Computed values

CaNi(SeO3)2 (P2_1/c); r2SCAN+U; volume per atom 13 Å³ per atom
HgCoSe2 (I-42d); r²SCAN; density 6.98 g/cm3; decomposition energy (negative if stable) 0 meV per atom; crystal binding energy relative to isolated atoms 2.85 eV per atom
MnWBr5 (C2/m); r2SCAN+U+rVV10; volume per atom 30 Å³ per atom
LiLa2IrO6 (P21/c); r²SCAN; current spin polarization P (maximized over direction) 0.0 %; maximum altermagnetic splitting ΔE_max 0.00 eV; average altermagnetic spin splitting 0.000 eV; E(lowest non-altermagnetic order) − E(lowest altermagnetic order) -20.9 meV per magnetic atom
dithallium tritelluride (Tl2Te3) (I4_1md); r²SCAN; E_f -0.1 eV per atom [measured: Tl2Te3 (C2/c): formation enthalpy = -90.2 kJ/mol, or -0.187 eV per atom (at 298 K, by electromotive force measurements)]
RbCa2InBr6 (Amm2); r2SCAN+rVV10; volume per atom 32 Å³ per atom
NaCuNb2S4 (P-6m2); r²SCAN; E_f -1.2 eV per atom
CaZn2P2 (P-3m1); HSE06 with spin-orbit coupling; minimum direct gap minus fundamental gap from HSE06 with spin-orbit coupling 0.41 eV; HSE06 band gap reduction due to spin-orbit coupling 0.02 eV
BaGa2As2 (P21/c); r2SCAN+rVV10; volume per atom 25 Å³ per atom [measured: volume = 25.62 Å³/atom (200 K, diffraction)]
CsNiSbF6 (P21/m); the learned potential PET-OMATPES, at its own relaxed structure and not DFT's; volume after relaxation with a machine learning potential 18.55 Å³ per atom; MLFF-predicted E_form after MLFF relaxation -2.522 eV per atom; ΔE_MLIP vs. competing phases (all phases MLIP-relaxed) 79 meV per atom
Y4BiO4Br (Imma); r²SCAN; volume per atom 19 Å³ per atom
cesium thallium trichloride (CsTlCl3) (Fm-3m); a fit to the RPA's screening (on r2SCAN's bands); reciprocal screening length 1.11 Å⁻¹
Be2MnO3 (Cc); HSE; computed smallest valence-to-conduction band separation at the same k-point 4.82 eV
OsTeSe (Pmn2_1); r2SCAN+rVV10; density 10.61 g/cm3; decomposition energy (negative if stable) 36 meV per atom; crystal binding energy relative to isolated atoms 4.73 eV per atom
Rb3SeS2 (P31m); HSE; computed Eg 2.3 eV
La5Re2O12 (C2/m); r²SCAN; E_f -3.1 eV per atom
CsScSe2 (R-3m); GGA-PBE; density 4.70 g/cm3; crystal binding energy relative to isolated atoms 4.09 eV per atom
ZrTaRu2 (Fm-3m); r²SCAN (remark: the magnetic order is undecided); net magnetization 0.1 μB per atom
monoclinic titanium(II) oxide (C2/m); r2SCAN+U; E_f -2.6 eV per atom [measured: formation enthalpy = -542.6 kJ/mol (298 K, Kubaschewski thermochemical tables)]
SrAg2SnSe4 (I-42m), nonmagnetic calculation; HSEsol; computed smallest valence-to-conduction band separation at the same k-point 1.24 eV; density 5.86 g/cm3
La2AlO3N (I4mm); HSE; computed Eg 2.2 eV
NiTiF6 (R-3); r²SCAN; density 3.65 g/cm3; decomposition energy (negative if stable) -45 meV per atom; crystal binding energy relative to isolated atoms 4.98 eV per atom
(H3O)HSO4 (P1); r2SCANh; net magnetization 0.0 μB per atom
Ti3B2S2 (P-6m2); GGA-PBE; bulk modulus 179 GPa
lithium perchlorate (LiClO4) (I4_1/amd); rev-vdW-DF2; E_f -0.6 eV per atom [measured: LiClO4 (Pnma): formation enthalpy = -381 kJ/mol, or -0.6581 eV/atom (298.15 K, evaluated thermochemical table)]
KAgS (P6_3/mmc); optB86b-vdW; computed Eg 0.4 eV
ArCsZnCl3 (Cc); r²SCAN; density 3.03 g/cm3; decomposition energy (negative if stable) 19 meV per atom; crystal binding energy relative to isolated atoms 2.48 eV per atom
Cs2CaTa2O7 (I4/mmm); HSE; computed smallest valence-to-conduction band separation at the same k-point 4.24 eV
Ti6Cu2Ag (Fmmm), nonmagnetic calculation; r2SCAN+rVV10; E_f -0.1 eV per atom
SnGe2As3 (Cm); optB86b-vdW; computed Eg 0.0 eV
Tl3InCl6 (Fm-3m); DD-RSH-CAM with spin-orbit coupling; computed Eg 4.0 eV
LuCrO3 (R3c); r2SCAN+U; density 8.24 g/cm3; decomposition energy (negative if stable) 61 meV per atom